DFT results

compound  space group  functional  bulk modulus [GPa]  experimental value
ZrHf2O6  C222  GGA-PBEsol  72  -
Zn3SeTe2  P-3m1  PET-OMAD-S (machine-learned potential)  65  -
fcc titanium  -  GGA-PBEsol  117  Ti (hcp alpha phase, P63/mmc): bulk modulus 114 GPa (compression experiment)
RuBiFe2O6  R3  PET-OMat-S (machine-learned potential)  149  -